Computed values

crystal & space group & case & functional & result & expt. \\
\hline
AlZn₃La₁₂ & P4/mmm, #123 & - & TM & density of states within about 0.4 eV of the Fermi level 1.280 states/eV per atom & - \\
Cu₂MgO₃ & Cmmm, #65 & - & PBEsol & volume 10 Å³/atom & Cu2MgO3 (Pmmn): volume = 9.94 Å³/atom (diffraction) \\
Ti₃Ge & Pm3̄n, #223 & - & LDA & bulk modulus 146 GPa & - \\
CuV2O6 & P-1 & - & N12-SX & largest spin moment on one atom 0.749 μB & ordered moment = 0.72 μB (triclinic, for Cu, 0 K, powder neutron diffraction with NMR extrapolation) \\
Sb₄S₃ & R3̄m, #166 & -1.5% (0001) biaxial strain & r2SCAN+D3(BJ) & lattice constant a 3.956 Å; lattice constant c 80.99 Å; density 5.295 g/cm³; mean distance to the nearest neighbour 2.745 Å; shortest distance from S to its first shell of neighbours 2.664 Å; longest distance from S to its first shell of neighbours 2.898 Å & - \\
Sr3C & Cmme & - & LDA & density of states within about 0.2 eV of the Fermi level 1.127 states/eV per atom & - \\
Cs2RbRuF6 & I4/m & - & PBEsol & density of states within about 0.2 eV of the Fermi level 0.820 states/eV per atom; spin polarisation near the Fermi level -99.98 %; largest spin moment on one atom 0.613 μB & - \\
SnHf₂O & Fdd2, #43 & P = 4 GPa & r2SCAN & lattice constant a 5.656 Å; lattice constant b 9.529 Å; lattice constant c 10.50 Å; density 11.54 g/cm³; mean distance to the nearest neighbour 2.319 Å; shortest distance from Sn to its first shell of neighbours 3.050 Å & - \\